First-principles data

* delafossite CuInO$_2$ (#166): LDA elastic stiffness constant C$_{33}$ 376.5 GPa, elastic stiffness constant C$_{44}$ 17.88 GPa, Poisson's ratio (Hill) 0.380, v$_L$ (polycrystal) 5.506 km s⁻¹, transverse elastic wave velocity in the polycrystal 2.419 km s⁻¹, elastic Debye temperature θ$_D$ 344.3 K
* ZrPt3 (P63/mmc): r2SCAN (remark: doubtful) N(E) within ~0.2 eV of E$_F$ 0.203 states/eV per atom
* ordered BeSe$_{0.5}$S$_{0.5}$ (#115): r2SCAN+D3(BJ) calculated electronic band gap 2.95 eV
* infinite-layer CaCuO$_2$: PBEsol phonon-induced electrical resistivity parallel to the basal plane at 300 K 4.269 uOhm cm, ρ$_{ph}$(300 K) along c 236.8 uOhm cm, λ$_e$-ph 0.110, 300 K electron mean free path 30.61 nm
* Au$_2$S (#224), pressure: 2 GPa: PBE+D4 m$_e$* 0.19 m_e
* NiAgIn$_2$ (#225): PBEsol bulk modulus B$_0$ 103 GPa
* half-Heusler HfPtGe (F-43m): AM05 (remark: doubtful: it includes the strain energy of another functional's geometry) heat of formation -0.98 eV/atom
* InAl$_3$P$_2$As$_2$ (#115): PBEsol unit-cell edge length a 4.013 Å, unit cell dimension c 11.33 Å, density ρ 3.709 g/cc, average nearest-neighbor distance 2.434 Å
* β-F$_2$Pb: PET-OMAD-S (machine-learned potential) modulus of rigidity (Hill average) 19.09 GPa, E$_{Hill}$ 52.33 GPa, elastic stiffness constant C$_{11}$ 95.65 GPa, elastic stiffness constant C$_{12}$ 53.61 GPa, elastic stiffness constant C$_{44}$ 17.90 GPa, Poisson's ratio (Hill) 0.371; vs expt.: shear modulus 22.7 GPa (β), Young's modulus 60.6 GPa (β), C11 96.1 GPa (at room temperature), C12 47.2 GPa (cubic, single crystal, 300 K), C44 24.54 GPa (cubic, single crystal, 300 K), Poisson's ratio 0.334 (fluorite, 298 K, Hill average of single-crystal elastic constants, resonance)
* K (#229), uniaxial [110] strain of -1%: MACE-MPA-0 (machine-learned potential) atomic volume 74.6 A^3/atom; vs expt.: unstrained K (Im-3m): volume 71.77 Å³/atom (66 K, diffraction)
* cubic ReO3 (Pm-3m), +1.2% biaxial strain in the (001) plane: PBEsol c-axis resistivity–mean free path product 13.25 10⁻¹⁶ Ω m², strain-induced change in total energy 8.029 meV per atom, mean in-plane normal stress in the tension-positive convention 7.928 GPa
* α-GeTe, (0001) in-plane biaxial strain of +2%: PBEsol bulk modulus B$_0$ 40 GPa; vs expt.: unstrained GeTe (R3m): bulk modulus 49.9 GPa
* GaAlBP3 (P3m1): PET-OMAD-S (machine-learned potential) atomic volume 17.2 A^3/atom
* LiCu$_2$Al (#225), using the LiAg$_2$Al cell parameters: PBEsol elastic stiffness constant C$_{44}$ 44.89 GPa, Poisson's ratio (Hill) 0.183, v$_L$ (polycrystal) 3.850 km s⁻¹, transverse elastic wave velocity in the polycrystal 2.398 km s⁻¹, elastic Debye temperature θ$_D$ 317.9 K
* CaMg$_2$As$_2$ (#164): PBEsol+D3(BJ) atomic volume 22.2 A^3/atom; vs expt.: volume 23.26 Å³/atom (diffraction)
* CdSe (#225): revTPSS heat of formation -0.49 eV/atom; vs expt.: CdSe (α, P63mc): formation enthalpy -143.8 kJ/mol, or -0.7452 eV/atom (298.15 K, second law evaluation, transpiration vapour pressure)
* rhombohedral Sb (R-3m), -2.25% biaxial strain in the (10-10) plane: PET-MAD-S 1.6 (machine-learned potential) atomic volume 30.8 A^3/atom; vs expt.: unstrained Sb (R-3m): volume 29.99 Å³/atom (78 K, diffraction)
* zinc-blende GaAs (F-43m), at 2 GPa: PBE atomic volume 23.3 A^3/atom; vs expt.: GaAs (F-43m) at ambient pressure: volume 22.59 Å³/atom (diffraction)
* OsO2 (P42/mnm), +2% biaxial strain in the (001) plane: r2SCAN (remark: without LO-TO splitting) highest-frequency Γ mode without LO–TO splitting 673 cm^-1; vs expt.: unstrained OsO2 (P42/mnm): highest zone-centre phonon 725 cm⁻¹ (single crystal, 295 K, Raman)
* rock-salt SrS, (001) in-plane biaxial strain of +1.5%: HSE06@PBE calculated electronic band gap 3.49 eV; vs expt.: unstrained SrS (Fm-3m): band gap 4.1 eV (298 K)
* ordered Sc$_{0.25}$Al$_{0.75}$N (#156): PBE0 calculated electronic band gap 5.08 eV
* tetragonal perovskite PbTiO$_3$: PBEsol (remark: doubtful) average κ$_L$ at 300 K 4.798 W/mK, lattice thermal conductivity perpendicular to the c axis at 300 K 5.633 W/mK, c-axis component of the lattice thermal conductivity tensor at 300 K 3.127 W/mK, isotopically pure lattice thermal conductivity κ$_{pure}$ at 300 K, averaged over x, y and z 4.808 W/mK; vs expt.: thermal conductivity 2 W/(m K) (single crystal)
* antiperovskite Ni$_3$CdN, (001) in-plane biaxial strain of +1%: AM05 atomic volume 11.1 A^3/atom; vs expt.: unstrained Ni3CdN (Pm-3m): volume 11.40 Å³/atom (diffraction)
* NbTa$_2$C$_3$ (#164), using the HfTa$_2$C$_3$ cell parameters: PBEsol phonon-induced electrical resistivity parallel to the basal plane at 300 K 21.43 uOhm cm, ρ$_{ph}$(300 K) along c 21.40 uOhm cm, λ$_e$-ph 0.862, 300 K electron mean free path 3.711 nm
* AuCu3-type YIn3 (Pm-3m), +0.5% biaxial strain in the (001) plane: PBEsol lowest zone-center optical phonon frequency (negative if imaginary) 92.00 cm^-1, phonon-induced electrical resistivity parallel to the basal plane at 300 K 13.16 uOhm cm, ρ$_{ph}$(300 K) along c 12.54 uOhm cm, λ$_e$-ph 0.468, 300 K electron mean free path 9.499 nm; vs expt.: unstrained YIn3 (Pm-3m): resistivity 8 μΩ cm (single crystal, 295 K, four-wire resistance)
* ZrVWC2 (R3m): PBEsol elastic stiffness constant C$_{33}$ 455.8 GPa, elastic stiffness constant C$_{44}$ 126.3 GPa, polarization-averaged intraband plasma energy 4.173 eV, ω$_p$ (basal plane) 4.181 eV, Drude plasma energy ħω_p along the c axis 4.157 eV, direction-averaged ρλ 15.02 10⁻¹⁶ Ω m²
* NbRu$_2$Al (#123): PBEsol elastic Debye temperature θ$_D$ 488.9 K
* wurtzite ZnO (P63mc), +1% biaxial strain in the (0001) plane: HSE06@PBE calculated E$_g$ (direct) 2.583 eV; vs expt.: unstrained ZnO (P63mc): band gap 3.2 eV (bulk)
* AlB2-type MgB$_2$ (#191): revPBE+D3(BJ) N(E) within ~0.2 eV of E$_F$ 0.225 states/eV per atom, mean Fermi velocity ⟨v$_F$⟩ 8.633 10⁵ m/s
* hexagonal LiO (#194), (11$\bar{2}$0) in-plane biaxial strain of -1.5%: GLLB-SC calculated electronic band gap 4.46 eV; vs expt.: unstrained LiO (P63/mmc): optical gap 3.0 eV (powder, 295 K, UV/Vis diffuse reflectance)
* AlB2-type HfB2 (P6/mmm), -1.6% uniaxial strain along [0001]: PBEsol c-axis resistivity–mean free path product 25.21 10⁻¹⁶ Ω m², strain-induced change in total energy 3.306 meV per atom, σ (uniaxial, tension positive) -6.781 GPa
* rhombohedral BaTiO$_3$ (#160), uniaxial [0001] strain of -1.5%: PBEsol mean transverse normal strain 0.208 %